First-principles data

crystal, symmetry, system, experimental value, theory, remark, result
Sc2O3, C2/m, "(100) surface, 22.5 Å film", bulk Sc2O3 (Ia-3): band gap 6.3 eV, rev-vdW-DF2, -, calculated electronic band gap 3.76 eV
CuP2YZn, "P3m1, No. 156", "Hf atom occupying an Y lattice site, 1 in 6", -, LDA, doubtful, total magnetic moment per cell 0.276 μ_B; maximum site-projected spin moment 0.071 μ_B